DFT results

Y2Au (Pnma); DFT-r2SCAN; mass density: 7.85 g/cm³; cohesion energy: 4.60 eV/atom; N(EF): 0.84 per eV per atom
Cr2O(PO4) (C2/c); r2SCAN+U; computed band-gap energy: 0.9 eV
KMo(CO3)2 (R-3); DFT-r2SCAN; E_f: -1.7 eV/atom
LiNiPO4 (Imma); r2SCAN+U; E_f: -2.2 eV/atom
BaIrAl4Si2 (P4/mmm), nonmagnetic calculation; DFT-PBE; volume per atom: 19 Å^3/atom
KNa2Cu3P2 (R-3m); HSEsol; E_f: -0.4 eV/atom
SrCuScTe3 (Cmcm); DFT-HSE06; computed Eg^dir: 1.21 eV
TlCl (P63/mmc); DFT-HSE06; computed band-gap energy: 2.8 eV; vs measured: TlCl (Pm-3m): band gap 3.2 eV (single crystal, luminescence excitation spectra)
LaZnSbO (P4/nmm); DFT-r2SCAN; volume per atom: 21 Å^3/atom
NbSeBr3 (P2/c); DFT-HSE06; computed band-gap energy: 1.8 eV
FeF2 (C2/m); PBE+U; max. atomic moment: 3.44 μB; μ0M: 0.40 T; energy advantage of parallel spin alignment over the best alternative arrangement: -22 meV per magnetic atom; vs measured: FeF2 (P42/mnm): ordered moment 4 μB (for Fe, 23 K); FeF2 (amorphous): saturation moment per atom 1.3 μB (film, approximate; saturated at high field, below 21 K, magnetization)
K3Ta2W2O12 (P4/mmm); DFT-r2SCAN; volume per atom: 13 Å^3/atom